DFT results

1. orthorhombic Cu1 Ir1 S4 Si1 (#74): r2SCAN shifted to the HSE06 gap calculated onset above band gap 0.12 eV, onset of direct absorption at 10 per μm 2.68 eV, direct absorption at 589 nm 0.48 per μm, efficiency of an ideal solar cell 0.5 μm thick by direct absorption 18.5 %
2. tetragonal Pd1 Se1 (#131): DFT (r2SCAN) states at the Fermi level 0.19 per eV per atom
3. monoclinic As2 Cu2 O4 Te2 Y1 (#12): DFT (r2SCAN) calculated band gap 0.0 eV
4. trigonal F6 Hg1 Li1 Rh1 (#163): DFT (r2SCAN) nearest neighbours (Rh–F) 1.98 Å, nearest neighbours (Li–F) 2.01 Å, nearest neighbours (Hg–F) 2.31 Å
5. Al2O3 (Pbcn): DFT (r2SCAN) bulk over shear modulus 1.56, longitudinal sound speed 10.8 km/s, transverse sound speed 6.35 km/s, mean sound speed 7.04 km/s, Debye temperature 1035 K, minimum lattice thermal conductivity 3.2 W/(m K); vs expt.: Al2O3 (R-3c): transverse speed of sound 6.37 km/s (at room temperature, by ultrasonic interferometry, on a polycrystal); Al2O3 (phase not stated): Debye temperature 1034 K (300 K, from elastic constants); Al2O3 (sapphire, R-3c): longitudinal speed of sound 11.1 km/s (single crystal)
6. triclinic Cl6 Cu2 Na1 Pb1 (#1): r2SCAN+rVV10 calculated band gap with spin-orbit coupling 0.00 eV
7. orthorhombic Al1 Ni1 Ru1 Y2 (#44): DFT (r2SCAN) bulk modulus 104 GPa
8. tetragonal Ba1 Ir1 Sn1 Zn2 (#123): DFT (r2SCAN) electrons per atom (filled shells, Sn 5s) 1.6, band centre from the Fermi level (filled shells, Sn 5s) -7.91 eV, electrons per atom (filled shells, Sn 5p) 3.4, band centre from the Fermi level (filled shells, Sn 5p) -2.88 eV
9. orthorhombic As1 K1 S5 Sn1 (#55): r2SCAN+rVV10 field gradient Vzz (K) -1.92 ×10²¹ V/m², field gradient's asymmetry (K) 0.28, quadrupole coupling size (K) 2.79 MHz, highest NQR line (K) 1.42 MHz, field gradient Vzz (Sn) 2.09 ×10²¹ V/m², field gradient's asymmetry (Sn) 0.30
10. monoclinic Bi2 Rb3 Sc1 Se6 (#12): r2SCAN+rVV10 nearest neighbours (Sc–Se) 2.76 Å, nearest neighbours (Bi–Se) 2.94 Å, nearest neighbours (Rb–Se) 3.36 Å
11. orthorhombic Al2 Ge1 O5 (#63): DFT (r2SCAN) field gradient Vzz (Al) -1.29 ×10²¹ V/m², field gradient's asymmetry (Al) 0.52, quadrupole coupling size (Al) 4.56 MHz, highest NQR line (Al) 1.30 MHz, field gradient Vzz (Ge) 5.21 ×10²¹ V/m², field gradient's asymmetry (Ge) 0.44
12. hexagonal Ag2 Mg3 Y3 (#189): DFT (r2SCAN) field gradient Vzz (Y) 5.10 ×10²¹ V/m², field gradient's asymmetry (Y) 0.58, field gradient Vzz (Mg) -1.22 ×10²¹ V/m², field gradient's asymmetry (Mg) 0.69, quadrupole coupling size (Mg) 5.86 MHz, highest NQR line (Mg) 1.63 MHz
13. orthorhombic Ir3 Mo2 Rh3 (#38): DFT (r2SCAN) volume 14 Å³/atom
14. tetragonal Ca1 Ce1 H5 (#109): DFT (r2SCAN) mean Bader charge (Ca) 1.50 e, mean Bader charge (Ce) 1.81 e, mean Bader charge (H) -0.66 e
15. tetragonal Ba2 Pt4 Sn3 Zn1 (#115): DFT (r2SCAN) calculated band gap 0.0 eV
16. triclinic C12H11Br2HgN3O2 (#2): hybrid DFT (HSE06) calculated band gap 2.7 eV